Q: What does HSE06 hybrid DFT give for Th5Ni2Sb4Te4 (I-4)?
A: The theoretical bandgap energy is 0.42 eV.

Q: What does DFT (PBEsol) give for Ta4CN3(10-14) (#194)?
A: The work function is 3.91 eV.

Task: estimate the r²SCAN+rVV10 result for SrIr2P2 (P3221).
Answer: E_form -1.02 eV/atom

Q: What does HSE06 hybrid DFT give for MgGeN2 (#122)?
A: The theoretical min. direct gap is 4.00 eV.
Experimentally, MgGeN2 (Pna21) has a band gap of 4.28 eV (film, optical transmittance).

Q: What does r2SCAN meta-GGA give for Pd4AsS7 (#4)?
A: The bulk modulus is 57 GPa.

Task: estimate the r²SCAN+rVV10 result for Pt2Sn(001) (#123).
Answer: γ_surf 0.28 J m⁻²

Task: estimate the r2SCAN meta-GGA result for MnCu3Sb2 (#99) (remark: the magnetic order is undecided).
Answer: maximum on-site magnetic moment 4.06 μB, μ_0M_s 0.47 T, magnitude of the spin polarization at the Fermi level 5 % and energy gain of the FM state over the most stable alternative spin configuration 1 meV per magnetic atom

Task: estimate the r2SCAN meta-GGA result for Li3Nb6O11 (#164).
Answer: ρ 5.38 g/cm^3, signed distance to the hull of all other phases (positive above) 121 meV per atom, cohesive energy 6.24 eV/atom and DOS at EF 0.04 per eV per atom

Task: estimate the DFT (PBEsol) result for NiCd2 (#140).
Answer: total magnetic moment per atom 0.00 μB per atom

Q: What does r²SCAN+rVV10 give for PtAlF7 (#14)?
A: The bulk modulus is 40 GPa.

Q: What does r²SCAN+rVV10 give for HgIn2SnS6(001) (#141)?
A: The VBM depth below vacuum is 6.17 eV.

Task: estimate the DFT (PBEsol) result for TiMo7N12(130) (#8).
Answer: γ_surf 2.12 J m⁻²

Task: estimate the B3LYP result for Cu16RuSi7O24 (#1) (remark: the magnetic order is undecided).
Answer: total magnetic moment per atom 0.04 μB per atom

Q: What does r²SCAN+U give for CuFe2Mo3O12 (#2)?
A: The modulus of rigidity is 22 GPa and the Young's modulus is 56 GPa.

Q: What does r2SCAN meta-GGA give for PbSO3F4 (#198)?
A: The theoretical bandgap energy is 2.97 eV.

Q: What does r2SCAN meta-GGA give for Y8Rh3Pt21 (Fm-3m) (remark: the magnetic order is undecided)?
A: The maximum on-site magnetic moment is 0.46 μB, the μ_0M_s is 0.00 T, the magnitude of the spin polarization at the Fermi level is 0.00 % and the energy gain of the FM state over the most stable alternative spin configuration is -3 meV per magnetic atom.